Calculated properties

Crystal	Symmetry	Case	Method	Volume [Å³/atom]	experiment
Ca2Cu2PAs	P-6m2	+0.8% uniaxial strain along [1-100]	MACE-MPA-0 (machine-learned potential)	20	-
Cu$_{10}$InSn	C2/m	-	HSE12s	14	-
SrPt$_3$In$_2$	P6/mmm	-	PBEsol	20	-
LiGeN	P6$_3$mc	-	PBEsol	12	-
K$_2$Na$_2$GeO$_4$	C2/m	-	WC	15	-
CoRu$_7$	Fm$\bar{3}$m	-	SOGGA	13	-
PtNbSe$_4$	P2/m	-	HSE06+D3(BJ)	21	-
Mg$_3$Hf$_4$Zr$_2$	P$\bar{1}$	-	HSE06	23	-
MgLa$_2$	Cmcm	-	PBEsol	32	-
Ag2InGaSe2Te2	C2	-	MS-PBEl	30	-
ordered CsSnBr$_{2.5}$Cl$_{0.5}$	Pmc2$_1$	-	PBEsol	35	-
TaMo$_4$	P$\bar{1}$	-	PBEsol	16	-
Co2RuAl3	P4/mmm	-	AM05	12	-
Ti$_2$MoAlN$_2$	Imm2	-	vdW-DF-cx	12	-
Ga$_3$P$_2$As	Pmm2	-	GFN1-xTB (tight binding)	23	-
MgSb$_2$O$_6$	P$\bar{3}$1m	-	SevenNet-0 (machine-learned potential)	12	MgSb2O6 (P42/mnm): volume = 10.97 Å³/atom (diffraction)
L10 FePt	-	uniaxial strain ε = +2% along [100]	r2SCAN+rVV10	14	unstrained FePt (P4/mmm): volume = 13.70 Å³/atom (diffraction)
NaO	P6$_3$/mmc	at 1.5 GPa	PBEsol	12	NaO (P-62m) at ambient pressure: volume = 12.40 Å³/atom (diffraction)
BaSrCaWO$_6$	Cm	-	r2SCAN-L	14	-
NbAu$_2$	P6/mmm	-	optB86b-vdW	17	volume = 16.69 Å³/atom (diffraction)
ordered Sr$_{0.5}$Ca$_{0.5}$As	P$\bar{6}$m2	-	PBEsol	28	-
chalcopyrite CaGeN$_2$	-	-	PBEsol	13	-
InSiS3	P-31m	-	PET-MAD-S 1.6+D3(BJ) (machine-learned potential)	22	-
RhCu$_2$Mg$_3$	P4/mmm	-	r²SCAN	15	-
NaAcTe$_2$	P6$_3$/mmc	-	r²SCAN	38	-
MgAg$_2$SiSe$_2$S$_2$	Pc	-	AM05	23	-
Pd$_2$AgSn$_2$	P3m1	-	r²SCAN	19	-
N3SO2F	Cc	-	PET-OMAD-S+D3(BJ) (machine-learned potential)	14	-
ZrNbGaC	P$\bar{6}$m2	-	r²SCAN	16	-
ZrTiSi4	Amm2	-	r²SCAN	15	-
InMnSn	P4/nmm	-	BEEF-vdW	23	-
Ba2SrCa7Mg2	I4mm	-	HSE06	45	-